We ran HSE06 on trigonal KRhSe2 [P-3m1] (remark: doubtful) and found that its hole effective mass (harmonic mean over directions) is 1.158 m_e. We ran GAM on tetragonal Be2GeTiP4 [I-4] (remark: doubtful) and found that its hole effective mass (harmonic mean over directions) is 1.871 m_e. When orthorhombic CaScNi2Al4 [Amm2] is calculated with r2SCAN, the density of electronic states g(E) within roughly 0.2 eV on either side of the Fermi level is 0.476 states/eV per atom. In the lab, Ti (P63/mmc) shows a volume of 17.66 Å³/atom (diffraction). We ran HSE06 on alpha-titanium and found that its volume per atom is 17.1 Å^3/atom. When MoVS2Se2 [P3m1] (at 4 GPa) is calculated with r²SCAN+D3(BJ) (remark: without LO-TO splitting), the highest optical phonon frequency at Γ is 447 cm⁻¹. We ran HSE06 on PtAl4Ga [P4/mmm] and found that its calculated band gap is 0.00 eV. When Na4ZnAs2 [R-3m] is calculated with WC (remark: without LO-TO splitting), the highest optical phonon frequency at Γ is 343 cm⁻¹. We ran OFR2 on triclinic Ag4TeS7 [P1] (remark: doubtful: it includes the strain energy of another functional's geometry) and found that its energy of mixing ΔE_mix (reference states: AgS2 and AgTe2, both in space group Cc) is -22.88 meV/atom. When MgZrPdGa [F-43m] is calculated with HSEsol+SOC, the density of electronic states g(E) within roughly 0.2 eV on either side of the Fermi level is 0.342 states/eV per atom and the mean carrier speed at the Fermi energy is 6.780 10⁵ m/s. When cubic MgZrCuZn [F-43m] is calculated with HISS, the K0 is 96 GPa. When hexagonal AgGeSb [P63mc] is calculated with HISS (remark: doubtful: it relaxed to a cell whose proportions differ from the given one's by over 8%), the density of electronic states g(E) within roughly 0.2 eV on either side of the Fermi level is 0.209 states/eV per atom. We ran PBEsol on tetragonal Fe2Al [I4/mcm] and found that its volume per atom is 12.3 Å^3/atom. We ran PBEsol on orthorhombic Pb2MgSSe2 [Imm2] (remark: without LO-TO splitting) and found that its highest optical phonon frequency at Γ is 218 cm⁻¹. We ran HSE06+BSE on K2YO6I [Fm-3m] (+1% biaxial strain in the (001) plane) and found that its Eb^exc of the direct-exciton ground state is 1.260 eV and its index of refraction at 589 nm (excitons included) is 1.924. When CoPtAl5 [Cm] is calculated with SCAN, the calculated band gap is 0.00 eV. We ran r2SCAN on rhombohedral Ga3Al2As4Sb [R3m] and found that its wavenumber of the lowest-lying optical phonon at the Brillouin zone centre (negative if imaginary) is 44.42 cm⁻¹, its Tr(κL)/3 at 300 K is 27.09 W/m-K, its κph(300 K) perpendicular to the c axis is 30.85 W/m-K, its c-axis κ_lat at 300 K is 19.56 W/m-K and its isotropic average of the lattice thermal conductivity tensor at 300 K in the absence of isotopic disorder is 27.60 W/m-K.